MnFePt2 (space group Pmmm) | revPBE | magnetic moment per atom: 0.00 μB per atom
delafossite AgNiO2 (space group R-3m, No. 166) | GGA-PBEsol | magnetic moment per atom: 0.20 μB per atom
orthorhombic NaOH (space group Pbcm, No. 57), (010) in-plane biaxial strain of +1.5% | mBJ | effective mass of electrons: 0.59 mₑ
B20 CoSi (space group P2_13, No. 198) | GGA-PBEsol | longitudinal wave speed c_L in a polycrystal: 7.759 km s⁻¹ | v_t (polycrystal): 4.325 km s⁻¹ | θ_D^el: 653.6 K; vs measured: Debye temperature 625 K (B20, from elastic constants)
trigonal AuPdSn2 (space group P-31m, No. 162), under 2 GPa pressure | GGA-PBEsol | cell volume per atom: 20.6 Å³ per atom
tetragonal NbP (space group I4_1md, No. 109) | GGA-PBEsol | lattice parameter a: 3.318 Å | lattice parameter c: 11.29 Å | ρ_calc: 6.619 g/cm3 | nearest-neighbor distance averaged over all atoms: 2.518 Å | shortest interatomic distance involving Nb: 2.518 Å; vs measured: a = 3.332 Å, density 6.48 g/cm³ (β)
rhombohedral Li2NbOsS6 (space group R3, No. 146) | GGA-PBE | formation energy per atom: -0.63 eV atom⁻¹
hexagonal Pd2Ga (space group P-62m, No. 189), in the Ag2Ga lattice | GGA-PBE | density of states N(E) averaged over approximately E_F ± 0.2 eV: 0.466 states/eV per atom
6R-PbI2 (space group R-3m) | rVV10 | lowest q = 0 optical phonon frequency ν_opt (minus sign if imaginary): 60.41 1/cm
trigonal MoSnS2Se2 (space group P3m1, No. 156) | LDA+SOC (remark: doubtful) | density of states N(E) averaged over approximately E_F ± 0.2 eV: 0.251 states/eV per atom
hexagonal LiNa2CuTe2 (space group P-6m2, No. 187) | HSEsol | computed minimum direct band gap: 1.816 eV
NbSe2, nanosheet, uniaxially strained by +2% along a shortest lattice vector | GGA-PBE | nearest-neighbor distance averaged over all atoms: 2.609 Å | distance between the outermost atomic planes: 3.342 Å | shortest bond length from Nb to its first coordination sphere: 2.609 Å | maximum first-shell bond length around niobium: 2.626 Å | in-plane transverse strain: -0.757 %